{"formula": "PdCo6Fe4Zr", "sg": "P4/mmm", "xc": "PBE", "density [g/cm³]": 8.60, "energy above competing phases [meV/atom]": 59, "cohesive energy [eV/atom]": 5.11, "states at Fermi level [per eV per atom]": 0.65}
{"formula": "TiGa2", "sg": "I41/amd", "xc": "r2SCAN", "net moment [μB/atom]": 0.00}
{"formula": "MnHgF6", "sg": "R-3", "xc": "r2SCAN+U", "energy of formation [eV/atom]": -2.21}
{"formula": "TaReB", "sg": "P-62m", "case": "no spin", "xc": "PBE", "shear modulus [GPa]": 188, "Young's modulus [GPa]": 470}
{"formula": "SrMnFe3O7", "sg": "Cc", "xc": "r2SCAN+U", "volume [Å³/atom]": 12.9}
{"formula": "VPt3O8", "sg": "P2/m", "case": "transition: Néel", "xc": "r2SCAN fit to orders, Monte Carlo", "Néel temperature by the fit to orders [K]": 27}
{"formula": "Pb6NdLi", "sg": "P4mm", "xc": "r2SCAN", "energy of formation [eV/atom]": -0.30}
{"formula": "ZnBeIr2", "sg": "P4/mmm", "xc": "r2SCAN", "energy of formation [eV/atom]": -0.35}
{"formula": "Cs6Fe4O7Te2", "sg": "P-3m1", "xc": "r2SCAN+rVV10", "calculated least direct gap [eV]": 1.85}
{"formula": "cristobalite-type boron phosphate", "case": "gap: HSE06, wavelength: 589, thickness: 500", "xc": "r2SCAN", "calculated Kane energy of the transition across the least direct gap [eV]": 0.15}
{"formula": "ordered Na0.5Li0.5AlTe2", "sg": "I-4", "xc": "DD-RSH-CAM with spin-orbit coupling", "calculated excess of the least direct gap over the band gap by DD-RSH-CAM [eV]": 0.00}
{"formula": "HClO (hypochlorous acid)", "sg": "P212121", "xc": "r2SCAN+rVV10", "net moment [μB/atom]": 0.00}
{"formula": "ThSiO4 (thorium silicate)", "sg": "I41/amd", "xc": "r2SCAN+rVV10", "volume [Å³/atom]": 13.4, "measured": "volume 13.43 Å³/atom (diffraction)"}
{"formula": "TaNiBe", "sg": "Imma", "xc": "r2SCAN", "calculated band gap [eV]": 0.00}
{"formula": "ThCaN2", "sg": "I41/amd", "xc": "HSE06", "calculated band gap [eV]": 1.87}
{"formula": "Tl3SbTeSe2", "sg": "P31", "xc": "r2SCAN+rVV10", "net moment [μB/atom]": 0.00}